When Ba₃AsPO₈ (R3m, rhombohedral) (under uniaxial strain of +4.5% in the [0001] direction, other dimensions fixed) is calculated with DFT (PBE), the energy relative to the unstrained cell is 9.240 meV/atom and the uniaxial stress, positive in tension is 3.999 GPa.

When CdHgPCl (Pmm2, orthorhombic) (biaxially strained by +2.4% in the (010) plane, cell otherwise fixed) is calculated with DFT (PBE) (remark: doubtful), the hole mass (harmonic mean over directions) is 0.513 m_e.

We ran DFT-LDA on alpha-SnO (P4/nmm, tetragonal) (+1% isotropic strain within the (001) plane) and found that its volume is 16.9 Å³/atom. As measured, unstrained SnO (P4/nmm) has a volume of 18.13 Å³/atom (296 K, diffraction).

We ran rVV10 on tungsten molybdenum vanadium selenide (WMo₂VSe₈) (P6̄m2, hexagonal) (+1% isotropic strain within the (0001) plane) and found that its density of states within about 0.4 eV of the Fermi level is 0.172 states/eV per atom, its spin polarisation near the Fermi level is -25.33 % and its largest spin moment on one atom is 0.824 μB.

We ran PBE0 on WMoS₂Se₂ (Pm, monoclinic) (uniaxial strain ε = +1.5% along [100]) and found that its calculated smallest direct gap is 2.718 eV. Experimentally, WMoS2Se2 (alloy, P63/mmc) has an optical gap of 1.74 eV (nanostructure, UV-Vis absorbance).

We ran DFT (PBE) on barium strontium zirconium oxide (BaSrZr₂O₆) (Amm2, orthorhombic) (remark: doubtful) and found that its hole mass (harmonic mean over directions) is 1.342 m_e.

We ran DFT (PBEsol) on Ti₃Ru₈Al intermetallic (R3m, rhombohedral) and found that its calculated band gap is 0.00 eV.

We ran HSE06@PBE on InGaSeTe (R3m, rhombohedral) (-1.5% isotropic strain within the (0001) plane) and found that its calculated band gap is 1.12 eV.

When InGa2N3 (Cm) is calculated with DFT (PBE), the lattice constant a is 12.28 Å, the lattice constant b is 3.328 Å, the lattice constant c is 7.985 Å, the density is 6.248 g/cm³, the mean distance to the nearest neighbour is 1.999 Å and the β of the conventional cell is 105.1 °.

We ran MACE-MPA-0+D3(BJ) (machine-learned potential) on magnesium zinc oxide (MgZn₂O₃) (P3m1, trigonal) (P3m1 chemical order, 17% hetero-pairs) and found that its energy relative to the P3m1 order with 33% unlike pairs is 1.737 meV/atom.

When MgZn2Se3 (Imm2) (+4.5% uniaxial strain along [001]) is calculated with r2SCAN meta-GGA, the volume is 24.1 Å³/atom.

We ran PBE+D3(BJ) on In3Al4P3As4 (R3m) (at 4.5 GPa) and found that its hole mass (harmonic mean over directions) is 0.292 m_e.

When Ba2TiNbO6 (P4/mmm) is calculated with DFT (PBEsol), the density of states at the Fermi level is 0.209 states/eV per atom.

We ran GW (G0W0@PBE) on copper gallium chloride (CuGaCl₄) (Cmmm, orthorhombic) (P = 6 GPa) and found that its calculated smallest direct gap is 1.203 eV.

We ran PET-MAD-S 1.6 (machine-learned potential) on RbAgI2 (P-3m1) (at 2 GPa) (remark: without LO-TO splitting) and found that its highest zone-center phonon frequency is 118 cm-1.

When ordered Sn₀.₇₅Ge₀.₂₅O₂ (Immm, orthorhombic) (+1.5% isotropic strain within the (100) plane) is calculated with SevenNet-l3i5+D3(BJ) (machine-learned potential), the volume is 11.9 Å³/atom.